hafnium zirconium selenide HfZrSe₄ in P4̄m2, #115 / GW (G0W0 from PBE) / calculated lowest direct bandgap: 0.755 eV
GeSi₃O₈ in Pmmm, #47, +0.8% biaxial strain in the (001) plane / HSE06@PBE / calculated lowest direct bandgap: 5.756 eV
tetragonal SrTiO₃ in I4/mcm, #140 / PBE0 / calculated lowest direct bandgap: 4.179 eV [expt.: band gap = 3.2 eV (single crystal, 4.2 K, spectroscopic ellipsometry)]
barium calcium fluoride BaCaF₄ in R3̄m, #166 / HSE06@PBE / calculated lowest direct bandgap: 8.857 eV
W₄Se₅Te₃ in P3m1, #156, -3.6% biaxial strain in the (0001) plane / PBE0@PBE / calculated lowest direct bandgap: 2.076 eV
In₃PAs₂ in Pmm2, #25, +2% biaxial strain in the (001) plane, other dimensions held / HSE06 / calculated lowest direct bandgap: 0.386 eV [expt.: unstrained In3PAs2 (alloy, F-43m): band gap = 0.7 eV (0 K, transmission edge and photoluminescence)]
ZrSSe in P3m1, #156 / HSEsol / calculated lowest direct bandgap: 1.993 eV
scandium niobium oxide ScNbO₄ in P4̄m2, #115, at 20 GPa / PW91 / calculated lowest direct bandgap: 2.379 eV [expt.: ScNbO4 (monoclinic wolframite-type, P2/c) at ambient pressure: band gap = 4.8 eV (powder, UV-vis diffuse reflectance)]
tin oxide SnO₂ in P6₂22, #180 / PBE / calculated lowest direct bandgap: 1.885 eV [expt.: SnO2 (P42/mnm): band gap = 3.6 eV (n-type)]
GaAl2N3 in P-3m1, +1.2% biaxial strain in the (0001) plane / HSE06@PBE / calculated lowest direct bandgap: 3.787 eV [expt.: GaAl2N3 (alloy, P63mc): band gap = 4.87 eV (film, optical transmittance and reflectance)]
GaBP₂ in P3m1, #156, -1.6% biaxial strain in the (0001) plane / GLLB-SC / calculated lowest direct bandgap: 1.517 eV
indium aluminum nitride In₃AlN₄ in C2/m, #12, +1% uniaxial strain along [001] / HSE06@PBE / calculated lowest direct bandgap: 2.340 eV
AlBN2 in R3m, +1% biaxial strain in the (0001) plane / PBE0@PBE / calculated lowest direct bandgap: 6.034 eV
ScIn4GaN6 in P3m1 / LDA / calculated lowest direct bandgap: 0.460 eV
zinc-blende AlP in F-43m / PBE / calculated lowest direct bandgap: 3.086 eV [expt.: smallest direct gap = 3.62 eV (zincblende, 298 K)]
KTlCl2 in P-3m1 / GW (G0W0 from PBE) / calculated lowest direct bandgap: 5.560 eV
MgZnO2 in P3m1, -1% biaxial strain in the (0001) plane / HSE06@PBE / calculated lowest direct bandgap: 3.476 eV [expt.: MgZnO2 (alloy, P63mc): band gap = 4.5 eV (film)]
CuInBr₂I₂ in P2/m, #10 / optB86b-vdW (remark: doubtful: the gap is so narrow that the bands may be crossed or inverted) / calculated lowest direct bandgap: 0.171 eV
WMoSe₂Te₂ in P6̄m2, #187, +1% biaxial strain in the (0001) plane, other dimensions held / LDA / calculated lowest direct bandgap: 0.573 eV
Cs₂Au₂Br₃Cl₃ in Fmm2, #42, -1.2% biaxial strain in the (100) plane / PBE0@PBE / calculated lowest direct bandgap: 1.792 eV
scandium indium nitride Sc₂InN₃ in P3̄m1, #164 / GW (G0W0 from PBE) / calculated lowest direct bandgap: 3.218 eV
CeRu4P12 in Im-3, at 6 GPa / PBE (remark: doubtful: the gap is so narrow that the bands may be crossed or inverted) / calculated lowest direct bandgap: 0.749 eV [expt.: CeRu4P12 (filled skutterudite, Im-3) at ambient pressure: band gap = 0.08 eV (NMR)]
SiC in P3m1, +2.25% shear strain between [0001] and [1-100] / GW (G0W0 from PBEsol) / calculated lowest direct bandgap: 3.737 eV [expt.: unstrained SiC (3C, F-43m): smallest direct gap = 5.8 eV (X5v-X1c critical point transition, assigned with band calculation, reflectivity)]
M'-YTaO₄, +2.4% biaxial strain in the (010) plane / HSE06@PBE / calculated lowest direct bandgap: 6.296 eV [expt.: unstrained YTaO4 (C2/c): optical gap = 5.0 eV (single crystal, absorption edge from Tauc plots of polarized transmittance)]